In the lab, SnO2 (P42/mnm) shows a volume of 11.91 Å³/atom (diffraction). anatase-type SnO$_2$ in I4$_1$/amd was studied in HSE06, where its volume equals 13.5 Å³ per atom. Within SG4, Pd2Ga3 in P-3m1 is found to have a volume of 16.0 Å³ per atom. Within SevenNet-l3i5 (machine-learned potential), Ta$_2$CB in P$\bar{3}$m1 is found to have a volume of 12.5 Å³ per atom. Within HSE12, SbInO$_3$ in Pnma is found to have a volume of 13.3 Å³ per atom. Within PET-OMat-S+D3(BJ) (machine-learned potential), BAlAs$_2$ in Pmm2 is found to have a volume of 17.8 Å³ per atom. Within r2SCAN, TiPd$_2$Zn in P4/mmm is found to have a volume of 14.9 Å³ per atom. When TiNiGa (P-62m) is measured, the volume is 14.08 Å³/atom (diffraction). TiNiGa in P-62m was studied in r2SCAN+SOC, where its volume equals 13.6 Å³ per atom. Pt$_2$MgGa in P4/mmm was studied in PBEsol, where its volume equals 15.0 Å³ per atom. RbCsIn2Se4 in P-6m2 was studied in r2SCAN+D3(BJ)+SOC, where its volume equals 29.2 Å³ per atom. Within PET-OMAD-S (machine-learned potential), SrLaAg$_2$P$_2$ in P$\bar{3}$m1 is found to have a volume of 22.3 Å³ per atom. Within r2SCAN+D3(BJ), Ti3TeO5 in P31m is found to have a volume of 16.5 Å³ per atom. Within SCAN+rVV10, MgTiIrGa in F$\bar{4}$3m is found to have a volume of 14.5 Å³ per atom.